Simulation summary

| Compound | Symmetry | System | experiment | Method | Remark | Bulk elastic modulus [GPa] |
|---|---|---|---|---|---|---|
| α-Zr | P63/mmc | - | bulk modulus = 94.7 GPa (300 K, isothermal) | EAM (force field) | - | 97 |
| Sb | No. 229 | - | Sb (R-3m): bulk modulus = 39.8 GPa | SevenNet-0 (machine-learned potential) | - | 50 |
| 2H-Si0.5Ge0.5 | - | - | - | GFN1-xTB (tight binding) | - | 76 |
| ordered Sc0.5In0.5N | No. 156 | - | - | GGA-PBE | - | 129 |
| SrMg2Al | P4/mmm | - | - | PET-MAD-S 1.6 (machine-learned potential) | - | 32 |
| ZnO | - | - | bulk modulus = 143.5 GPa (hexagonal, single crystal, 293 K, Reuss value from single-crystal elastic constants) | LDA | - | 168 |
| Co | No. 225 | - | bulk modulus = 182 GPa (300 K) | GGA-PBEsol | - | 240 |
| Co6Zn2BN | P4/mmm | - | - | MACE-MPA-0 (machine-learned potential) | - | 202 |
| MgHgZnTe3 | No. 8 | - | - | MACE-MPA-0+D3(BJ) (machine-learned potential) | - | 44 |
| MoWB8 | C2/m | - | - | PET-MAD-S 1.6 (machine-learned potential) | - | 292 |
| Na2ZnHfO4 | C2/m | - | - | GGA-PBEsol | - | 108 |
| W3Fe | R-3m | - | - | PET-OMat-S (machine-learned potential) | - | 280 |
| AlNO4 | P3221 | - | - | GGA-PBEsol | - | 77 |
| ordered AlAs0.25Sb0.75 | No. 156 | - | - | PET-MAD-S 1.6 (machine-learned potential) | - | 55 |
| inverse perovskite LiSrH3 | Pm-3m | - | - | GGA-PBEsol | - | 46 |
| rock-salt HfN | Fm-3m | - | bulk modulus = 260 GPa | MACE-MPA-0 (machine-learned potential) | - | 283 |
| Si | No. 221 | 10 GPa | Si (Fd-3m) at ambient pressure: bulk modulus = 98 GPa (isothermal) | PET-OMAD-S (machine-learned potential) | - | 145 |
| ordered AlSb0.8As0.2 | No. 82 | - | - | PET-MAD-S 1.6+D3(BJ) (machine-learned potential) | - | 55 |
| Ru | Fm-3m | - | Ru (P63/mmc): bulk modulus = 316 GPa | MACE-MPA-0 (machine-learned potential) | - | 322 |
| Pb4SSeTe2 | P2/m | - | - | GGA-PBE | - | 43 |
| NaBiSe2 | No. 166 | - | - | SevenNet-l3i5+D3(BJ) (machine-learned potential) | - | 39 |
| NiZnIn2 | No. 164 | - | - | GGA-PBEsol | - | 77 |
| ZrWN2 | No. 44 | - | - | PET-OMat-S (machine-learned potential) | - | 291 |
| L12 FePt3 | No. 221 | - | - | EAM (force field) | not the ground state | 275 |
| In7As3Sb4 | No. 8 | - | - | PET-OMAD-S (machine-learned potential) | - | 45 |
| Co3Rh | No. 166 | - | - | MACE-MPA-0 (machine-learned potential) | - | 210 |
| Al3PAs2 | No. 9 | - | - | GFN1-xTB (tight binding) | - | 69 |
| Na2TaNbO6 | C2 | - | - | SevenNet-l3i5 (machine-learned potential) | - | 68 |
| Ba2PSbO6 | No. 225 | - | - | MACE-MPA-0 (machine-learned potential) | - | 129 |
| ordered PbS0.5Se0.5 | No. 166 | - | - | GGA-PBEsol | - | 57 |
| Ga4AlN5 | R3m | - | - | GFN1-xTB (tight binding) | - | 98 |
| VZn2Ge | No. 123 | - | - | SevenNet-0 (machine-learned potential) | doubtful: it relaxed to a cell whose proportions differ from the given one's by over 8% | 137 |